At the SevenNet-0 (machine-learned potential) level, tetragonal Sb2POI [P4/nmm] shows a cell volume per atom of 27 Å³ per atom.
As measured, BN (F-43m) has a volume of 5.91 Å³/atom (diffraction). According to LDA, hexagonal BN (boron nitride) [P-6m2] has a cell volume per atom of 8 Å³ per atom.
Measurements on unstrained BaZnO2 (P3121) find a volume of 17.00 Å³/atom (diffraction). According to GGA-PBE, trigonal BaZnO2 (barium zincate) [P3_121] (-0.75% biaxial strain parallel to (0001)) has a cell volume per atom of 17 Å³ per atom.
According to SevenNet-l3i5 (machine-learned potential), Y6ScInN8 [C2/m] has a cell volume per atom of 14 Å³ per atom.